Q: What does GW (G0W0 from LDA) give for strontium hafnium oxide (No. 99)?
A: The calculated direct band gap is 6.134 eV.
Measurements on SrHfO3 (Pnma) find a band gap of 6.1 eV (film, spectroscopic ellipsometry).